CoNiAl₂ [P4/mmm, No. 123], (102) slab; r2SCAN; F adsorption energy (r2SCAN) -0.966 eV
barium tellurite (BaTeO₃) [P2₁/m, No. 11]; HSE06 (remark: without LO-TO splitting); maximum zone-center phonon frequency (no LO-TO splitting) 769 cm⁻¹; vs lab value: highest zone-centre phonon = 750 cm⁻¹ (infrared absorption)
YNiB₄ [I4/mmm, No. 139]; r2SCAN+rVV10; magnetic moment per atom 0.00 Bohr magnetons per atom
copper metavanadate (CuV₂O₆) [P1̄, No. 2], (101) slab; r2SCAN (remark: on (101), C next to Cu, H to Cu and O); r²SCAN barrier height Eb for dissociative chemisorption of gaseous CH₄ 1.45 eV; dissociation barrier of adsorbed CH₄ (r2SCAN) 1.57 eV; transition-state (TS) energy for CH₄ splitting at the r2SCAN level 1.45 eV
post-perovskite MgGeO3 [Cmcm], (001) surface; band alignment in G0W0 (on r2SCAN's bands) (remark: from the mean of two faces 1.6 eV apart; about 1.8 eV less on a face of like energy); E_vac − E_VBM at the G0W0 level 9.04 eV; electron affinity χ of the lowest-energy surface from G_0W_0 3.39 eV
Sr2Ni9Ge [Cmmm]; r2SCAN; theoretical density 7.48 g cm⁻³; energy relative to competing phases 78 meV per atom; energy of cohesion 4.20 eV per atom; density of states at the Fermi level 0.73 per eV per atom
Cs₂LiTbCl₆ [Fm3̄m, No. 225]; r2SCAN; mean atomic volume 29.0 Å^3/atom
VRhP [Pnma, No. 62]; r2SCAN; maximum local magnetic moment 1.66 μB; magnetization 0.00 T; min(E_non-FM) − EFM -86 meV per magnetic atom
AgCdGaS3 [Cm]; HSE06; calculated energy gap 1.54 eV
Bi₃TeSe₆ [P2₁/m, No. 11], (101̄) slab; r2SCAN+rVV10; surface formation energy 0.33 J/m²
CaSn2P2 [P63/mmc]; r2SCAN+rVV10; formation enthalpy -0.55 eV per atom
Y₂AgGa₃ [P3m1, No. 156]; r2SCAN; bulk modulus K 80 GPa